Simulation summary

KLaZr₂O₆ (No. 121), -3.6% biaxial strain in the (001) plane by LAK -> calculated energy gap 4.57 eV
PtCu₃Al₈ (No. 21), +1.5% biaxial strain in the (001) plane by DFT (PBEsol) -> calculated energy gap 0.00 eV
CaMg2As2 (P-3m1), -0.8% biaxial strain in the (0001) plane by HSE06@PBE -> calculated energy gap 2.01 eV
B2 YRh (Pm-3m) by optB86b-vdW -> calculated energy gap 0.00 eV
SrIn2 (P6/mmm) by SCAN -> calculated energy gap 0.00 eV
CaZrCo₁₀ (No. 191) by rev-vdW-DF2 -> calculated energy gap 0.00 eV
WMoS₂Se₂ (No. 187), +1% biaxial strain in the (0001) plane, other dimensions held by HSE06@PBE -> calculated energy gap 1.24 eV [experiment: WMoS2Se2 (alloy, P63/mmc): optical gap = 1.74 eV (nanostructure, UV-Vis absorbance)]
AlNbO₄ (No. 30), -1.5% biaxial strain in the (100) plane by HSE03 -> calculated energy gap 4.34 eV
BaNi₂GeAs (No. 12), +1% uniaxial strain along [010] by DFT (PBE) -> calculated energy gap 0.00 eV
GaAl₂PAs₂ (No. 44) by HSE06@PBE -> calculated energy gap 2.16 eV
ZrTi₂N₃ (No. 71), -1% biaxial strain in the (001) plane by r2SCAN+rVV10 -> calculated energy gap 0.00 eV
CdZnS2 (P3m1), +2% biaxial strain in the (10-10) plane by HSE06@PBE -> calculated energy gap 2.13 eV